Calculated properties

Experimentally, KBr (Fm-3m) has a refractive index of 1.53. At the r2SCAN level, rock-salt KBr (Fm-3m) shows an onset of strong absorption (10 per μm) of 5.975 eV, a reflectance at 589 nm of 5.991 %, a refractive index at 589 nm of 1.648, an extinction coefficient at 589 nm of 0.000, a refractive index at 193 nm of 2.110 and an extinction coefficient at 193 nm of 0.210.
At the HSE06 level, ScPd7Ge2 (I4/mmm) shows a density of states within about 0.2 eV of the Fermi level of 0.266 states/eV per atom.
At the r2SCAN level, L21 VCo2Ga (110) (film 4.0 angstroms in thickness) (remark: doubtful) shows a net magnetic moment of 0.07 μB per atom.
At the r²SCAN+D3(BJ) level, Ge substituting for C in AgNCO (P21/m) (6.25% Ge) shows a lattice constant a of 3.287 Å, a lattice constant b of 6.165 Å, a lattice constant c of 5.663 Å, a mean distance from the doped site to its 2 nearest neighbours of 1.681 Å and a change in volume per atom of 1.077 %.
At the LDA level, tetragonal CaZn2Si2 (100) (I4/mmm) (film 4.2 angstroms in thickness) shows a work function of 3.72 eV.
According to HSE06, neutral Vac_Si (site 1 of 2) in trigonal MgRh2Zn3Si2 (P3m1) (32-atom cell, μi = μi(pure element)) (remark: doubtful: it includes the strain energy of another functional's geometry) has a formation energy of 2.25 eV.
According to r2SCAN, orthorhombic hafnium monoboride (001) (Cmcm) (film 6.4 angstroms in thickness) has a surface energy of 2.82 J/m².
At the HSE06 level, tetragonal Y4InSe3 (100) (I4/mmm) (film 11.6 angstroms in thickness) shows a calculated band gap of 0.00 eV.
According to r2SCAN, rhombohedral YTi6Sn4 (10-11) (R-3m) (film 4.8 angstroms in thickness) has a density of states within about 0.2 eV of the Fermi level of 1.010 states/eV per atom.
At the HISS level, a 2D sheet of orthorhombic ordered In0.5Ga0.5Se (Pmm2) (1-layer) shows an ionization potential of 6.59 eV.
At the PBEsol level, hexagonal MgLaAg2 (11-20) (P63/mmc) (film 9.6 angstroms in thickness) shows a calculated band gap of 0.00 eV.
According to HSE06, the (11-20) surface of Mg2BiN (R-3m) (9.9 Å film) (remark: doubtful: it includes the strain energy of another functional's geometry) has a surface energy of 1.13 J/m².
At the r2SCAN level, neutral Sc_Co in tetragonal Sc2CoGa (P4/mmm) (32-atom cell, μi = μi(pure element)) shows a formation energy of 2.03 eV.
At the HISS level, rhombohedral Pd2AgSn4 (10-11) (R-3m) (film 11.2 angstroms in thickness) (remark: doubtful: it includes the strain energy of another functional's geometry) shows a surface energy of 0.69 J/m².
At the PBEsol level, GdPd2Ga3 (P6/mmm) shows a density of states within about 0.4 eV of the Fermi level of 0.479 states/eV per atom, a spin polarisation near the Fermi level of -21.16 %, a shear modulus (Hill average) of 59.42 GPa, a Young's modulus (Hill average) of 153.5 GPa, an elastic constant C11 of 189.6 GPa and an elastic constant C12 of 76.63 GPa.
At the rigid-ion Morse (force field) level, Mg8SiGe3O16 (Pm) shows a bulk modulus of 114 GPa.
At the HSE06 level, MgMn2Te4 (I41/amd) shows a density of states within about 0.4 eV of the Fermi level of 0.323 states/eV per atom, a spin polarisation near the Fermi level of 96.81 % and a largest spin moment on one atom of 4.438 μB.
At the PBEsol+DMFT level, neutral C_i in tetragonal LuFe4Al8 (I4/mmm) (26-atom supercell) shows a largest lasting moment of a d shell in the paramagnet of 0.956 μB and a largest instantaneous moment of a d shell of 1.885 μB.
At the PBEsol level, Rh_Pt in L12 FePt3 (Pm-3m) (on 1 of 24 sublattice sites) (remark: not the ground state) shows a density of states within about 0.4 eV of the Fermi level of 1.095 states/eV per atom, a spin polarisation near the Fermi level of -37.76 %, a net spin moment of the cell of 33.53 μB and a largest spin moment on one atom of 3.244 μB.
At the PBEsol level, neutral As_Sc in tetragonal ScAsTe (P4/nmm) (24-atom cell, μi = μi(pure element)) (remark: doubtful) shows a formation energy of 4.19 eV.
In experiments on TaAs2 (C2/m), a = 9.329, b = 3.385, c = 7.753 Å (powder XRD, on the paper's own axes). At the r2SCAN level, monoclinic tantalum diarsenide (C2/m) shows a lattice constant a of 9.365 Å, a lattice constant b of 3.418 Å and a lattice constant c of 7.798 Å.
At the r2SCAN level, orthorhombic Sr2CdAs2 (Cmc21) shows a calculated widest gap near the Fermi level of 0.969 eV and a calculated gap between filled and empty levels of 0.969 eV.
At the r2SCAN level, monoclinic BiSb3W2O12 (Cm) (remark: doubtful: it includes the strain energy of another functional's geometry) shows a formation energy of -1.76 eV per atom.
According to r2SCAN, Pt substituting for Zr (6-fold site) in hexagonal ZrO (P-62m) (1 in 27) has a density of states within about 0.4 eV of the Fermi level of 0.217 states/eV per atom.
According to EAM (force field), monoclinic Fe2PdNi6 (C2/m) has a shear modulus (Hill average) of 60.29 GPa, a Young's modulus (Hill average) of 160.1 GPa, a Poisson's ratio (Hill average) of 0.328, a longitudinal speed of sound in a polycrystal of 5.086 km/s, a transverse speed of sound in a polycrystal of 2.573 km/s and an elastic Debye temperature of 379.9 K.
At the PBEsol level, neutral Vac_P (next to 5 Re) in triclinic Re3P4 (P-1) (supercell size: 35 atoms, chemical potential limit: Re-rich) shows a formation energy of 2.47 eV.
At the HSE06 level, the (100) surface of BaAg2Sn2 (I4/mmm) (9.6 Å film) shows a work function of 3.71 eV.
According to PBEsol, trigonal Zr10Ga6N (P-31m) has a density of states within about 0.4 eV of the Fermi level of 0.829 states/eV per atom, a shear modulus (Hill average) of 61.01 GPa, a Young's modulus (Hill average) of 157.0 GPa, an elastic constant C11 of 226.9 GPa, an elastic constant C12 of 99.20 GPa and an elastic constant C13 of 83.96 GPa.
According to SevenNet-0 (machine-learned potential), monoclinic ordered In0.5Al0.5S (C2/m) has a shear modulus (Hill average) of 7.31 GPa, a Young's modulus (Hill average) of 18.32 GPa, a Poisson's ratio (Hill average) of 0.253, a longitudinal speed of sound in a polycrystal of 2.669 km/s, a transverse speed of sound in a polycrystal of 1.535 km/s and an elastic Debye temperature of 168.1 K.
At the PBEsol level, a neutral Ge vacancy (site 9 of 10) in SnGe10Si (P3m1) (48-atom cell, from the pure elements) (remark: doubtful) shows a formation energy of 1.92 eV.
At the HSE06 level, monoclinic Ni3Cu2Al (C2/m) (remark: doubtful) shows a calculated band gap of 0.00 eV.
At the r2SCAN level, tetragonal Rh4PtAl5 (110) (P4/mmm) (film 6.2 angstroms in thickness) shows a work function of 4.84 eV.